Computed values

Calculations on α-quartz SiO2 (P3221) (+1.6% biaxial strain in the (0001) plane) with DFT-LDA yield a volume per atom of 12 Å3/atom. Experimentally, unstrained SiO2 (P3221) has a volume of 12.56 Å³/atom (298 K, diffraction).
Calculations on Cu3Au-type Pt3Ti (+1.2% (001) biaxial strain) with DFT (PBEsol) yield a volume per atom of 15 Å3/atom. Measurements on unstrained Pt3Ti (Pm-3m) find a volume of 14.80 Å³/atom (diffraction).
With r2SCAN meta-GGA, we obtain for SnGePb (#44) a volume per atom of 33 Å3/atom.
With DFT (PBE), we obtain for Mn9SrP5 (#194) a volume per atom of 13 Å3/atom.
With PBE+U, we obtain for Ag5GdBa2Se6 (#12) a volume per atom of 26 Å3/atom.
With DFT (PBEsol), we obtain for HgBa2CoO4 (P4/mmm) a volume per atom of 17 Å3/atom.
With MACE-MPA-0 (machine-learned potential), we obtain for Li3Sb (#123) a volume per atom of 19 Å3/atom. When Li3Sb (Fm-3m) is measured, the volume is 17.64 Å³/atom (diffraction).
Calculations on Nb5C6 (#193) with SevenNet-l3i5 (machine-learned potential) yield a volume per atom of 12 Å3/atom.